When IrRu (Pm-3m) is calculated with DFT (LDA), the calculated VBM–CBM gap is 0.00 eV. We ran optB88-vdW on HfIr<sub>2</sub>Cu (I4/mmm, no. 139) and found that its calculated VBM–CBM gap is 0.00 eV. When Ga<sub>7</sub>PSb<sub>6</sub> (I-4m2, no. 119) is calculated with DFT-HSE06, the calculated VBM–CBM gap is 0.77 eV. We ran DFT-PBEsol on WTi<sub>2</sub>S<sub>5</sub>Te (P3m1, no. 156) and found that its calculated VBM–CBM gap is 0.00 eV. We ran DFT (LDA) on Li2BaTiO4 (I-42m) and found that its calculated VBM–CBM gap is 4.45 eV. We ran HSE03 on Ga<sub>2</sub>S<sub>2</sub>Te (I4<sub>1</sub>md, no. 109) (+3% uniaxial deformation along [100], cell otherwise fixed) and found that its calculated VBM–CBM gap is 2.76 eV. We ran WC on Sr<sub>2</sub>TiRuO<sub>6</sub> (Fm-3m, no. 225) and found that its calculated VBM–CBM gap is 0.00 eV. Experimentally, unstrained ZnGa2GeN4 (alloy, P63mc) has a band gap of 3.02 eV. When ZnGa<sub>2</sub>GeN<sub>4</sub> (Pmm2, no. 25) (lattice fixed to that of ZnGa<sub>2</sub>SnN<sub>4</sub>) is calculated with DFT-r2SCAN, the calculated VBM–CBM gap is 0.47 eV. When EuMnSbF (Pmmn, no. 59) (under 1.5 GPa) is calculated with SOGGA11-X, the calculated VBM–CBM gap is 2.84 eV. In the lab, SiC (15R, R3m) at ambient pressure shows a band gap of 3.02 eV. When 15R-silicon carbide (under 5 GPa) is calculated with DFT-HSE06, the calculated VBM–CBM gap is 2.86 eV. When smithsonite (zinc carbonate) (under 4.5 GPa) is calculated with DFT-HSE06, the calculated VBM–CBM gap is 5.91 eV. We ran HSE12s+SOC on CaLaPd<sub>2</sub>As<sub>2</sub> (P-3m1, no. 164) (+1.2% strain applied along the [11-20] axis) and found that its calculated VBM–CBM gap is 0.00 eV.